Calculated properties

Within r²SCAN+rVV10, a neutral v(O) center (5-fold site) in La₂NiZnO₆ in C2/m, no. 12 (periodic cell with 40 atoms) is found to have a computed widest gap near the Fermi level of 0.200 eV and a computed gap between filled and empty levels of 0.000 eV.

Within DFT-PBEsol, aluminum vanadate in F-43m, no. 216 is found to have a computed widest gap near the Fermi level of 3.393 eV and a computed gap between filled and empty levels of 3.393 eV.

A Cd(Mg) center in MgHg₂Zn₂Se₅ in I-4m2, no. 119 (substituted fraction x = 1/5) was studied in DFT-HSE06, where its computed widest gap near the Fermi level equals 1.262 eV and its computed gap between filled and empty levels equals 1.262 eV.

Within ωB97X, a C(B) center (4-fold site) in α-potassium octahydrotriborate (substituted fraction x = 1/12) is found to have a computed widest gap near the Fermi level of 8.029 eV, a computed gap between filled and empty levels of 8.029 eV, a net spin moment of the cell of 1 μB and a largest spin moment on one atom of 0.265 μB.

Within DFT-HSE06, a neutral v(O) center (next to 1 Se) in CaH₄SeO₆ in C2/c, no. 15 (periodic cell with 24 atoms) is found to have a computed widest gap near the Fermi level of 5.579 eV and a computed gap between filled and empty levels of 5.579 eV.

A neutral Mg(Cr) center in MgCr₂Te₄ in Fd-3m, no. 227 (periodic cell with 28 atoms) was studied in DFT-HSE06 (remark: doubtful: the moment doesn't fit the electron count, so bands are partly filled on this k-mesh), where its computed widest gap near the Fermi level equals 0.490 eV, its computed gap between filled and empty levels equals 0.000 eV, its net spin moment of the cell equals 20.5 μB and its largest spin moment on one atom equals 3.354 μB.

A neutral Fᵢ center in Hf₂ZrTiO₈ in P-42m, no. 111 (periodic cell with 24 atoms) was studied in DD-r²SCANH, where its computed widest gap near the Fermi level equals 4.697 eV, its computed gap between filled and empty levels equals 0.000 eV, its net spin moment of the cell equals 1 μB and its largest spin moment on one atom equals 0.135 μB.

Hg substituting for Ag (site 2 of 2) in NaScAg2Cl6 in R3 (1 in 8) was studied in CAM-B3LYP (remark: doubtful), where its computed widest gap near the Fermi level equals 4.026 eV.

Experiment gives undoped CsSn2Br5 (I4/mcm) an optical gap of 3.3 eV (powder, diffuse reflectance). Within PBEsol+D3, a neutral v(Br) center (4-fold site) in CsSn₂Br₅ in Fmmm, no. 69 (periodic cell with 32 atoms) (remark: doubtful) is found to have a computed widest gap near the Fermi level of 2.366 eV.

Within revPBE0, a neutral Hᵢ center in BaMgAsH in P4/nmm, no. 129 (periodic cell with 32 atoms) (remark: doubtful) is found to have a computed widest gap near the Fermi level of 1.520 eV.

In₂Ga₂PAs₃ in P-4m2, no. 115 was studied in DFT-r2SCAN, where its computed widest gap near the Fermi level equals 0.578 eV and its computed gap between filled and empty levels equals 0.578 eV.

MgAl₂GeN₄ in Pm, no. 6 was studied in DFT-r2SCAN, where its computed widest gap near the Fermi level equals 2.799 eV and its computed gap between filled and empty levels equals 2.799 eV.

Within DFT-r2SCAN, a neutral Cd vacancy (site 1 of 3) in Cd3Zn4S7 in Cm (28-atom cell) is found to have a computed widest gap near the Fermi level of 2.160 eV and a computed gap between filled and empty levels of 0.000 eV.

A Cl(F) center in K₄H₃F in Pm-3m, no. 221 (substituted fraction x = 1/4) was studied in RS-DDH, where its computed widest gap near the Fermi level equals 6.136 eV and its computed gap between filled and empty levels equals 6.136 eV.

Experimentally, undoped MgWO4 (wolframite, monoclinic, P2/c) has a band gap of 4.06 eV. Within DFT-HSE06, a Co(W) center in wolframite-type magnesium tungstate in P2/c, no. 13 (doped with 12.5% cobalt) is found to have a computed widest gap near the Fermi level of 2.447 eV, a computed gap between filled and empty levels of 2.447 eV, a net spin moment of the cell of 3 μB and a largest spin moment on one atom of 1.036 μB.

A neutral v(O) center (site 1 of 2) in Mg₂FeTaO₆ in R3, no. 146 (periodic cell with 40 atoms) was studied in DFT-HSE06 (remark: not the ground state), where its computed widest gap near the Fermi level equals 1.341 eV, its computed gap between filled and empty levels equals 0.386 eV, its net spin moment of the cell equals 18 μB and its largest spin moment on one atom equals 4.142 μB.